Simulation summary

When orthorhombic MoWAl (space group Fmm2, orthorhombic) (keeping the TiWAl lattice) is calculated with vdW-DF, the density of states N(E) averaged over approximately EF ± 0.2 eV is 0.753 states/eV per atom.
When orthorhombic PtNO2F6 (space group Cmmm, orthorhombic) (at a pressure of 6 GPa) is calculated with r2SCAN+D3(BJ), the lowest q = 0 optical phonon frequency ν_opt (minus sign if imaginary) is -54.76 cm-1.
When Ir (Fm-3m) is measured, the volume is 14.15 Å³/atom (diffraction). When rhombohedral iridium (space group R-3m, rhombohedral) is calculated with PET-OMAD-S (machine-learned potential), the volume is 14.0 A^3/atom.
We ran AK13 on orthorhombic scandium orthoarsenate (space group Cmmm, orthorhombic) and found that its hole effective mass (harmonic mean over directions) is 2.274 m_0.
We ran hybrid DFT (HSE06) on tetragonal CuHg2AlS4 (space group I-42m, tetragonal) and found that its computed E_gap is 1.48 eV.
When orthorhombic La2Pd3 (space group Immm, orthorhombic) is calculated with DFT (PBEsol), the volume is 21.7 A^3/atom.
When tetragonal ordered ZnS0.75Se0.25 (space group P-4m2, tetragonal) (at a pressure of 4 GPa) is calculated with CHGNet 0.3.0 (machine-learned potential) (remark: without LO-TO splitting), the highest optical phonon frequency at Γ is 286 cm-1.
When InAl4PAs4 (space group Imm2) is calculated with optB88-vdW, the volume is 24.1 A^3/atom.
We ran r2SCAN+D3(BJ)-ATM on trigonal KRhS2 (space group P-3m1, trigonal) and found that its volume is 20.0 A^3/atom.
We ran hybrid DFT (HSE06) on monoclinic Ba2MgIn3 (space group Cm, monoclinic) and found that its formation energy from the elements is -0.49 eV per atom.
We ran r2SCAN+rVV10 on orthorhombic Mo3Co (space group Cmmm, orthorhombic) and found that its formation energy from the elements is 0.15 eV per atom.
When Mg4NiCu (space group I422) is calculated with DFT (r2SCAN), the formation energy from the elements is -0.10 eV per atom.